Q: What does HSE06@PBE give for β-TeO₃ (-4.5% biaxial strain in the (0001) plane)?
A: The calculated minimum direct band gap is 2.715 eV.

In the lab, InGa3N4 (alloy, P63mc) shows a band gap of 2.55 eV (film, 105 nm, 295 K, optical transmission).
Task: estimate the PBE+D3(BJ) result for InGa3N4 in P63mc (+1.12% shear strain between [1-100] and [0001]).
Answer: calculated minimum direct band gap 1.231 eV